Simulation summary

Q: What does BLYP give for hexagonal Ti-Cu compound TiCu [#187]?
A: The volume is 15.0 Å³/atom.
In experiments on TiCu (P4/mmm), the volume is 14.08 Å³/atom (diffraction).

Task: estimate the PBEsol result for rhombohedral Co-Ru compound CoRu [#166] (remark: not the ground state).
Answer: calculated density 11.21 g/cm³, ⟨dNN⟩ 2.540 Å, lattice constant a 2.578 Å, lattice parameter c 12.35 Å and Ru-site bond length averaged over the 12 nearest neighbours 2.559 Å

Q: What does PBE give for rhombohedral TaNb6C7 (tantalum niobium carbide) [#166] (+1% axial strain in the [11-20] direction)?
A: The volume is 11.3 Å³/atom.

Task: estimate the LDA result for Hf3MoN4 [Pmn21] (+1.6% uniaxial strain along [001]).
Answer: lattice constant a 5.683 Å, unit cell dimension b 5.941 Å, lattice parameter c 5.238 Å, calculated density 12.91 g/cm³, ⟨dNN⟩ 2.211 Å and distance from molybdenum to the closest atom in its first coordination shell 2.199 Å

Task: estimate the PBE result for HT-clinoenstatite magnesium metasilicate (+0.75% (001) biaxial strain).
Answer: electron effective mass m* 0.43 m_0

Task: estimate the PBEsol result for monoclinic CPb3 [#6].
Answer: lattice constant a 7.960 Å, unit cell dimension b 3.551 Å, lattice parameter c 12.09 Å, calculated density 9.246 g/cm³, ⟨dNN⟩ 2.485 Å and β (conventional cell) 92.65 °

Task: estimate the PBE result for InAlO3 [P63/mmc] (+1% biaxial strain in the (10-10) plane) (remark: doubtful).
Answer: directional harmonic mean hole mass ⟨1/mh*⟩⁻¹ 1.509 m_0

Task: estimate the LDA result for rhombohedral SrSnBr2I2 [#160] (remark: doubtful: it includes the strain energy of another functional's geometry).
Answer: enthalpy of formation -1.56 eV per atom

Q: What does PBE give for a nanosheet of NiZnPCl?
A: The enthalpy of formation is -0.10 eV per atom.

Q: What does EAM (force field) give for monoclinic Co-Cu compound Co3Cu [#12]?
A: The volume is 11.3 Å³/atom.

Q: What does SevenNet-l3i5 (machine-learned potential) give for orthorhombic Mn-Fe-Pt-Ni compound MnFe2Pt4Ni5 [#25] (+1% (100) biaxial strain)?
A: The volume is 13.0 Å³/atom.

Task: estimate the vdW-DF-C09 result for cubic perovskite sodium tantalum oxide (shear strain of +1.5% between the [110] and [001] directions).
Answer: electron effective mass m* 0.39 m_0

Task: estimate the TPSS result for tetragonal HgSrN (mercury strontium nitride) [#131].
Answer: N(E) within ~0.2 eV of EF 0.308 states/eV per atom

Task: estimate the PBE result for HfZrNb2O8 [C222] (remark: doubtful).
Answer: N(E) within ~0.4 eV of EF 0.509 states/eV per atom

Task: estimate the PBEsol result for monoclinic TiSiO4 (titanium orthosilicate) [#3] (-0.8% axial strain in the [010] direction).
Answer: lattice constant a 5.820 Å, unit cell dimension b 5.288 Å, lattice parameter c 9.253 Å, calculated density 2.448 g/cm³, ⟨dNN⟩ 1.676 Å and distance from oxygen to the closest atom in its first coordination shell 1.626 Å

Q: What does PBE+SOC give for orthorhombic Hf-V-Mn compound HfVMn [#74]?
A: The N(E) within ~0.2 eV of EF is 0.722 states/eV per atom.

Q: What does PBEsol give for orthorhombic RuB4 (ruthenium tetraboride) [#58] (-1.2% axial strain in the [100] direction)?
A: The N(E) within ~0.2 eV of EF is 0.219 states/eV per atom.

Q: What does PBE give for Ni2AuSn [Fm-3m]?
A: The volume is 14.9 Å³/atom.

Task: estimate the revPBE+D3(BJ) result for monoclinic SnSi2O6 [#5] (+1.2% (100) biaxial strain).
Answer: volume 13.6 Å³/atom

Q: What does PBE give for CuPt-type In0.5Ga0.5As (+3.6% (0001) biaxial strain, out-of-plane dimension fixed)?
A: The strain energy Es is 25.17 meV per atom and the average in-plane stress (σxx + σyy)/2 (tensile > 0) is 3.829 GPa.

Q: What does PBE+D3 give for trigonal Te [P3121] (+2% uniaxial strain along [1-100])?
A: The wavenumber of the lowest-lying optical phonon at the Brillouin zone centre (negative if imaginary) is 82.86 cm^-1.

Q: What does PBEsol give for NaScZr2O6 [P4/mmm] (remark: doubtful)?
A: The electron effective mass m* is 0.78 m_0.

Task: estimate the PET-OMat-S (machine-learned potential) result for orthorhombic ordered SrHf0.5Ti0.5O3 [#25] (+3% (010) biaxial strain, out-of-plane dimension fixed).
Answer: strain energy Es 21.02 meV per atom and average in-plane stress (σxx + σyy)/2 (tensile > 0) 7.524 GPa

Q: What does PBEsol give for tetragonal TiWTe8 (titanium tungsten telluride) [#89] (+2.4% (001) biaxial strain, out-of-plane dimension fixed) (remark: doubtful)?
A: The strain energy Es is 10.05 meV per atom.

Task: estimate the SevenNet-0 (machine-learned potential) result for orthorhombic Ti3VSi8 (titanium vanadium silicide) [#38].
Answer: enthalpy of formation -0.53 eV per atom

Task: estimate the r2SCAN result for orthorhombic BaPbTi2O6 (barium lead titanium oxide) [#25] (-3% (100) biaxial strain) (remark: doubtful: it relaxed to a cell whose proportions differ from the given one's by over 8%).
Answer: calculated band gap 2.28 eV

Task: estimate the PBE result for tetragonal Lu2NiB2 (lutetium nickel boride) [#127].
Answer: volume 14.1 Å³/atom

Q: What does BLYP give for a sheet of ZrTe2I2?
A: The VBM depth below vacuum is 5.14 eV.

Task: estimate the PBE result for hexagonal Cs2Zn3N2O [#191].
Answer: enthalpy of formation 0.05 eV per atom

Task: estimate the PET-OMat-S (machine-learned potential) result for monoclinic In6Se7 (indium selenide) [#11].
Answer: volume 27.2 Å³/atom
In the lab, In6Se7 (P21) shows a volume of 25.55 Å³/atom (diffraction).

Task: estimate the PBE result for Zn4Sn2SiGeO12 [R3] (at 5 GPa).
Answer: lattice constant a 5.132 Å, lattice parameter c 26.89 Å, calculated density 6.429 g/cm³, ⟨dNN⟩ 1.908 Å, distance from zinc to the closest atom in its first coordination shell 1.970 Å and distance from Zn to its farthest first-shell neighbor 2.008 Å

Task: estimate the PBE result for α-quartz germania [#154].
Answer: electron effective mass m* 0.42 m_0